Computed values

crystal, space group, theory, mean atomic volume [Å³/atom], experimental value
cubic titanium chromium carbide (Ti₃CrC₄), Pm-3m, r2SCAN meta-GGA, 9.8, -
monoclinic iron indium telluride (Fe₃InTe₃), C2/m, r2SCAN meta-GGA, 23.6, -
rhombohedral Ge₉As₂Te₉, R3m, r2SCAN+rVV10, 27.5, -
B2O3, P32, r2SCAN meta-GGA, 7.3, B2O3 (P3121): volume = 9.05 Å³/atom (diffraction)
trigonal MnCr₂CN₂, P3m1, DFT (PBE), 8.0, -
CuMg2O2Cl2, I4/mmm, r2SCAN meta-GGA, 15.6, -
tetragonal Zr₂MnCo₄Sn intermetallic, I4₁/amd, DFT (PBE), 14.8, -
cubic silver selenide (Ag₂Se), Pm-3m, DFT (PBE), 80.7, Ag2Se (P212121): volume = 19.80 Å³/atom (diffraction)
monoclinic calcium vanadium nitride (Ca₅V₂N₆), C2/m, r2SCAN+rVV10, 14.6, -
monoclinic beryllium iron oxide (Be₂FeO₃), Cm, r2SCAN meta-GGA, 8.2, -
trigonal strontium cadmium iodide (SrCd₂I₆), P-3m1, r2SCAN+rVV10, 38.6, -
triclinic Hg₅Te₂Br₁₂, P1, r2SCAN+rVV10, 33.1, -